Crystal	Space group	Case	measured	Method	Remark	Result
CuAuPtTi	I-4m2	(100) facet, 5.8 Å film	-	r2SCAN	-	surface energy γ 1.92 J m-2
MgCaS$_2$	-	(001) thin film, about 8 Å thick (on the ordered crystal's own axes), with Cu for the outermost Mg	-	r2SCAN	-	calculated bandgap 0.00 eV
Ca2Ag3In2	C2/m	(100) surface, 15.3 Å film	-	LDA	-	density of states within about 0.2 eV of the Fermi energy 0.576 states/eV per atom
CoZrHfAs	-	(100) thin film, about 10 Å thick (on the ordered crystal's own axes), with P for the outermost As	-	HSE06	-	net spin moment 0.24 μB per atom
CuCaO$_2$	Cmmm	-	CuCaO2 (P4/mmm): bulk modulus 96 GPa	PBEsol	-	bulk modulus B 118 GPa
ordered PbSnSe$_{0.5}$Te$_{1.5}$	C2/m	(100) facet, 14.5 Å film	-	r2SCAN	-	IP 4.99 eV
HfV6Ga6	Immm	neutral V vacancy (site 1 of 2), 26-atom cell, from the pure elements	-	SevenNet-0 (machine-learned potential)	-	E$_f$ 0.93 eV
BiGa$_2$Mg$_4$SbN$_8$	Pm	-	-	sX-LDA	doubtful	hole effective mass (harmonic mean over directions) 1.449 m0
ZnAg$_2$SiS$_4$	Pmn2$_1$	-	ZnAg2SiS4 (monoclinic, Pc): band gap 3.28 eV (direct)	mBEEF	-	calculated bandgap 2.06 eV
Na2Ca2C3O9	Amm2	B substituting for C (site 1 of 2), 1 in 6	-	HSE06	-	unit cell dimension a 4.936 Å; b-axis lattice constant 11.02 Å; c lattice constant 7.278 Å; mean dopant-site bond length (CN = 3) 1.356 Å; relative change in volume per atom 1.288 %
Cd6Hg4Zn2SbSe11	Cm	-	-	PBEsol+D3(BJ)+U	doubtful: the moment doesn't fit the electron count, so bands are partly filled on this k-mesh	largest local magnetic moment (spin contribution) 0.119 μB
Al$_4$PtCo$_2$Ru	R-3m	(11-20) facet, 8.3 Å film	-	PBEsol	doubtful	density of states within about 0.2 eV of the Fermi energy 0.587 states/eV per atom
ZnCd$_2$SSe$_2$	Cmc2$_1$	(110) facet, 12.4 Å film	-	HSE06	-	electron affinity (EA) 4.28 eV
Rh2InSn	I4/mmm	-	-	MACE-MPA-0 (machine-learned potential)	doubtful: it relaxed to a cell whose proportions differ from the given one's by over 8%	E$_f$ -0.39 eV atom⁻¹
ZnPd$_4$Sc$_2$Y	R-3m	-	-	PBEsol	-	mean atomic volume 17.5 Å³ per atom
TaMo3Se8	Pmm2	-	-	r²SCAN+D3(BJ)	-	density of states within about 0.4 eV of the Fermi energy 0.293 states/eV per atom
PtLa$_2$Se	P6$_3$/mmc	Pt$_{Se}^{0}$, 32-atom cell, from the pure elements	-	HSE06	doubtful: it includes the strain energy of another functional's geometry	E$_f$ 2.33 eV
Fe5Co3	I4/mmm	-	-	HISS	-	calculated bandgap 0.00 eV
ordered Mg$_{0.25}$Zn$_{0.75}$S$_{0.25}$Se$_{0.75}$	P3m1	Li$_{i}^{0}$, 32-atom cell	-	r2SCAN	-	maximum host-atom displacement 0.106 Å
Nb2CrMn	P4/mmm	-	-	HSE06	-	density of states within about 0.4 eV of the Fermi energy 0.558 states/eV per atom
InZrSb$_2$	Amm2	(010) facet, 7.9 Å film	-	PBEsol	-	density of states within about 0.2 eV of the Fermi energy 0.395 states/eV per atom
Pt3Al	Pm-3m	Ge substituting for Al, 1 in 8	-	r2SCAN	-	unit cell dimension a 3.894 Å; mean dopant-site bond length (CN = 12) 2.775 Å; relative change in volume per atom 0.362 %
Pt$_3$Ba$_2$	C2/c	Pt$_{i}^{0}$, 30-atom cell, Ba-rich	-	r2SCAN	-	E$_f$ 2.80 eV
Si (silicon)	P2$_1$/m	He$_{i}^{0}$, 36-atom cell, from the pure elements	-	PBEsol	-	E$_f$ 0.22 eV
InVO$_3$	R3c	-	-	r2SCAN	-	ρ 6.261 g/cm^3; mean nearest-neighbor separation 2.019 Å; unit cell dimension a 5.300 Å; c lattice constant 13.98 Å; average distance between In and its 6 nearest neighbours 2.204 Å; average distance between V and its 6 nearest neighbours 2.039 Å
AgCrP$_2$S$_6$ (silver chromium thiophosphate)	P2/c	-	-	HSE03	not the ground state	net spin moment 0.30 μB per atom
LaRuFeP2	I-4m2	(100) surface, 7.8 Å film	-	r2SCAN	-	density of states within about 0.2 eV of the Fermi energy 0.647 states/eV per atom
NbZr$_6$C$_7$	R-3m	V$_{Zr}^{0}$ (site 2 of 3), 42-atom cell, from the pure elements	-	MACE-MPA-0 (machine-learned potential)	doubtful: the cell's symmetry or starting geometry may have kept it from a lower structure	E$_f$ 7.26 eV
LaBiTe	P4/nmm	-	-	HSE06	-	calculated energy separation between the highest filled and lowest empty states 0.146 eV
Y$_4$SbBi$_3$	P2/c	-	-	PBEsol	doubtful	density of states within about 0.4 eV of the Fermi energy 0.159 states/eV per atom
Pt2Pd4B	Fddd	neutral B vacancy, 28-atom cell, from the pure elements	-	PBEsol	-	E$_f$ 1.42 eV
CuPt$_2$	-	(0001) thin film, about 13 Å thick	-	PBEsol+SOC	-	E$_{vac}$ − E$_F$ 5.73 eV